Computed values

Q: What does HSE06 give for In2AlN3 (space group P3m1)?
A: The calculated lowest direct band-gap energy E_dir is 1.020 eV.

Task: estimate the GW (G0W0 from PBE) result for trigonal Ga2InP3 (space group P3m1, #156) (-0.75% biaxial strain parallel to (0001)).
Answer: calculated lowest direct band-gap energy E_dir 1.714 eV

Measurements on unstrained ZnSnO3 (R-3) find a band gap of 3.7 eV (powder, optical absorption).
Task: estimate the HSEsol result for monoclinic ZnSnO3 (space group P2/c, #13) (-1% biaxial strain parallel to (001)).
Answer: calculated lowest direct band-gap energy E_dir 0.805 eV

Task: estimate the LAK result for tetragonal Pb2TiSnO6 (space group P4/mmm, #123).
Answer: calculated lowest direct band-gap energy E_dir 2.931 eV

Q: What does GGA-PBEsol give for GeSi5N8 (space group Pm) (-3% biaxial strain in the (010) plane)?
A: The calculated lowest direct band-gap energy E_dir is 3.858 eV.

Measurements on Mg0.5Zn0.5O (alloy, P63mc) find a band gap of 4.5 eV (film).
Q: What does r²SCAN give for rhombohedral ordered Mg0.5Zn0.5O (space group R-3m, #166)?
A: The calculated lowest direct band-gap energy E_dir is 3.720 eV.

Q: What does GGA-PBE give for monoclinic ordered Mg0.2Cd0.8S0.6Se0.4 (space group Cm, #8) (remark: doubtful: the gap is so narrow that the bands may be crossed or inverted)?
A: The calculated lowest direct band-gap energy E_dir is 0.150 eV.

Q: What does PBE0@PBE give for GaAlSb2 (space group Cm)?
A: The calculated lowest direct band-gap energy E_dir is 1.469 eV.

Q: What does GW (G0W0 from LDA) give for cubic PbTiO3 (optimized from Pm-3m input geometry)?
A: The calculated lowest direct band-gap energy E_dir is 2.822 eV.

Experiment gives unstrained SiC (cubic, F-43m) a smallest direct gap of 6.0 eV (300 K).
Task: estimate the GW (G0W0 from PBEsol) result for 4H-SiC (+1.5% biaxial strain parallel to (0001)).
Answer: calculated lowest direct band-gap energy E_dir 4.265 eV

Q: What does LDA give for rhombohedral BeSiAs2 (space group R3m, #160) (remark: doubtful: the gap is so narrow that the bands may be crossed or inverted)?
A: The calculated lowest direct band-gap energy E_dir is 0.484 eV.

Task: estimate the GW (G0W0 from PBE) result for trigonal Ga2AlP3 (space group P3m1, #156).
Answer: calculated lowest direct band-gap energy E_dir 2.550 eV